{"compound": "huntite-type YFe3B4O12", "space_group": "R32", "system": "N substituting for O (site 3 of 3), 8.33% N", "method": "DFT (r2SCAN)", "remark": "not the ground state", "computed max. energy gap near EF [eV]": 0.582, "computed E_LUMO − E_HOMO [eV]": 0.582}
{"compound": "Mg3Zn2O5", "space_group": "R-3m", "method": "PBE0", "computed max. energy gap near EF [eV]": 5.465, "computed E_LUMO − E_HOMO [eV]": 5.465}
{"compound": "TiSiC2", "space_group": "Cm", "system": "P substituting for C (site 3 of 10), 1 in 20", "method": "HSEsol", "computed max. energy gap near EF [eV]": 0.668, "computed E_LUMO − E_HOMO [eV]": 0.632, "total magnetic moment per cell [μ_B]": 1, "max. atomic spin moment ms [μ_B]": 0.113}
{"compound": "Mo4S3Se3Te2", "space_group": "Pm", "method": "DFT (LDA)", "computed max. energy gap near EF [eV]": 0.518, "computed E_LUMO − E_HOMO [eV]": 0.518}
{"compound": "Al2SeS", "space_group": "P-6m2", "method": "hybrid DFT (HSE06)", "computed max. energy gap near EF [eV]": 2.010, "computed E_LUMO − E_HOMO [eV]": 2.010}
{"compound": "rhombohedral FeF3", "system": "neutral Fe vacancy, 32-atom cell", "method": "HSE03", "remark": "not the ground state", "computed max. energy gap near EF [eV]": 2.009}
{"compound": "AsI3", "system": "Cd substituting for As in a sheet, 1 in 8", "method": "hybrid DFT (HSE06)", "computed max. energy gap near EF [eV]": 2.677, "computed E_LUMO − E_HOMO [eV]": 0.142, "max. atomic spin moment ms [μ_B]": 0.036}
{"compound": "GeSi9", "space_group": "Cm", "method": "DFT (LDA)", "remark": "doubtful: the k-points may have missed a band edge, or a crossing of bands", "computed max. energy gap near EF [eV]": 0.544, "computed E_LUMO − E_HOMO [eV]": 0.544}
{"compound": "K2NiAs2", "space_group": "C2/c", "system": "Pd substituting for Ni, 1 in 6", "method": "hybrid DFT (HSE06)", "computed max. energy gap near EF [eV]": 1.435, "computed E_LUMO − E_HOMO [eV]": 1.435}
{"compound": "Cd6S5Se", "space_group": "P3m1", "system": "Ag substituting for Cd (site 3 of 6), 16.7% Ag", "method": "PBEsol+D3", "computed max. energy gap near EF [eV]": 0.384, "computed E_LUMO − E_HOMO [eV]": 0.000}
{"compound": "In4Ga3AlN8", "space_group": "Pm", "method": "DFT-PBE", "computed max. energy gap near EF [eV]": 0.529, "computed E_LUMO − E_HOMO [eV]": 0.529}
{"compound": "AlBiFe2O6", "space_group": "R3", "system": "Pb substituting for Bi, 1 in 4", "method": "DFT-PBEsol", "computed max. energy gap near EF [eV]": 0.200, "computed E_LUMO − E_HOMO [eV]": 0.163}
{"compound": "Zn3SiGe2N6", "space_group": "C2/m", "system": "neutral Zn vacancy (site 2 of 2), 36-atom cell", "method": "DFT-PBEsol", "computed max. energy gap near EF [eV]": 1.530, "computed E_LUMO − E_HOMO [eV]": 0.000}
{"compound": "chalcopyrite AgInSe2", "system": "Mg substituting for Ag, 1 in 8", "method": "DFT (r2SCAN)", "computed max. energy gap near EF [eV]": 0.433, "computed E_LUMO − E_HOMO [eV]": 0.000, "measured": "undoped AgInSe2 (I-42d): band gap = 1.18 eV"}
{"compound": "In2AlP3", "space_group": "P3m1", "system": "neutral In vacancy (site 1 of 2), 24-atom cell", "method": "DFT (r2SCAN)", "computed max. energy gap near EF [eV]": 1.433, "computed E_LUMO − E_HOMO [eV]": 0.000}
{"compound": "SnGeSi2O8", "space_group": "Pm", "system": "neutral O vacancy (site 7 of 8), 48-atom cell", "method": "DFT-PBEsol", "computed max. energy gap near EF [eV]": 2.713, "computed E_LUMO − E_HOMO [eV]": 2.713}
{"compound": "AlGaN2", "space_group": "R-3m", "method": "DFT-PBE", "computed max. energy gap near EF [eV]": 2.178, "computed E_LUMO − E_HOMO [eV]": 2.178}
{"compound": "InGa2Al3Te6", "system": "neutral Te vacancy (next to 3 Al) in a sheet, 36-atom cell", "method": "DFT (r2SCAN)", "computed max. energy gap near EF [eV]": 0.843, "computed E_LUMO − E_HOMO [eV]": 0.843}
{"compound": "Al4P3As", "space_group": "R3m", "method": "PBE+D3(BJ)", "computed max. energy gap near EF [eV]": 1.390, "computed E_LUMO − E_HOMO [eV]": 1.390}
{"compound": "antifluorite Li2O", "system": "neutral O vacancy, 48-atom cell", "method": "PBE0", "remark": "doubtful", "computed max. energy gap near EF [eV]": 3.951, "measured": "undoped Li2O (Fm-3m): band gap = 8.0 eV"}
{"compound": "Y4MgZnSe8", "space_group": "I-4m2", "method": "PBE0@PBE", "computed max. energy gap near EF [eV]": 2.287, "computed E_LUMO − E_HOMO [eV]": 2.287}
{"compound": "stishovite (SiO2)", "space_group": "P4_2/mnm", "system": "under -3.6% of biaxial strain in the (001) plane", "method": "DFT-PBEsol", "computed max. energy gap near EF [eV]": 5.642, "computed E_LUMO − E_HOMO [eV]": 5.642, "measured": "unstrained SiO2 (P42/mnm): optical gap = 8.75 eV (single crystal, 290 K, optical absorption threshold)"}
{"compound": "Al4GaN5", "space_group": "R3m", "method": "r²SCANh", "computed max. energy gap near EF [eV]": 4.163, "computed E_LUMO − E_HOMO [eV]": 4.163}
{"compound": "Al5As4Sb", "space_group": "Cm", "system": "C substituting for As (site 1 of 4), 1 in 12", "method": "DFT-PBE", "computed max. energy gap near EF [eV]": 0.699, "computed E_LUMO − E_HOMO [eV]": 0.000}